Computed values

With HSE06 hybrid DFT, we obtain for NbRu$_{2}$Al$_{3}$ [#123] (+2.25% shear, axes [001] and [100]) a theoretical bandgap of 0.00 eV.
With HSE06 hybrid DFT, we obtain for CsK$_{2}$InBr$_{4}$ [#139] (pressure: 4 GPa) a theoretical bandgap of 2.72 eV.
Calculations on RbK2Yb3S6 [C2/m] with HSE12 (remark: doubtful: a missing or small moment may come from starting with too little spin, or none) yield a theoretical bandgap of 0.00 eV.
With r2SCAN meta-GGA, we obtain for La$_{4}$BiSe$_{2}$S [#69] a theoretical bandgap of 0.00 eV.
Measurements on SrCu2SiS4 (trigonal) at ambient pressure find a band gap of 3.4 eV. Calculations on SrCu$_{2}$SiS$_{4}$ [#112] (pressure: 1.5 GPa) with HSE06 hybrid DFT yield a theoretical bandgap of 2.03 eV.
In experiments on LaZnPO (P4/nmm), the band gap is 1.5 eV (approximate). With sX-LDA, we obtain for LaZnPO [#166] a theoretical bandgap of 1.71 eV.
Calculations on ScIn$_{3}$Se$_{4}$Te$_{2}$ [#8] (lattice fixed to that of ScSb$_{3}$Se$_{4}$Te$_{2}$) with rev-vdW-DF2 yield a theoretical bandgap of 0.00 eV.
Calculations on Ca$_{2}$ZrSnO$_{6}$ [#25] (lattice fixed to that of Pb$_{2}$ZrSnO$_{6}$) with evGW@r2SCAN yield a theoretical bandgap of 5.48 eV.
In the lab, InAs0.50Sb0.50 (alloy, zinc blende, F-43m) shows a band gap of 0.11 eV (film, 5 K, magneto-infrared transmission). With r2SCAN meta-GGA, we obtain for In$_{2}$SbAs [#187] (pressure: 1 GPa) a theoretical bandgap of 0.00 eV.
With LAK, we obtain for Hf$_{2}$Ti$_{2}$MoIr$_{3}$ [#119] a theoretical bandgap of 0.00 eV.
With PBEsol0, we obtain for RbLiGeF$_{6}$ [#149] (biaxial ε$_{∥}$ = +2%, (11-20) plane) a theoretical bandgap of 9.30 eV.
Calculations on BaSrMg$_{2}$Si$_{2}$ [#99] (ε = -3.6% along [100], all other strain components zero) with SCAN yield a theoretical bandgap of 0.00 eV.
Calculations on Mo$_{3}$Ir$_{2}$Cu$_{3}$ [#155] with vdW-DF2 yield a theoretical bandgap of 0.00 eV.
With DD-r2SCANH+SOC, we obtain for C$_{7}$H$_{8}$O$_{2}$Se [#2] a theoretical bandgap of 4.98 eV.
Calculations on PbGe3O8 [C2/m] (+1.6% uniaxial strain along [010]) with BLYP (remark: doubtful: the gap is so narrow that the bands may be crossed or inverted) yield a theoretical bandgap of 0.03 eV.
Calculations on YCu$_{2}$BiO$_{2}$Se$_{2}$ [#35] (pressure: 5 GPa) with HSE06 hybrid DFT yield a theoretical bandgap of 2.20 eV.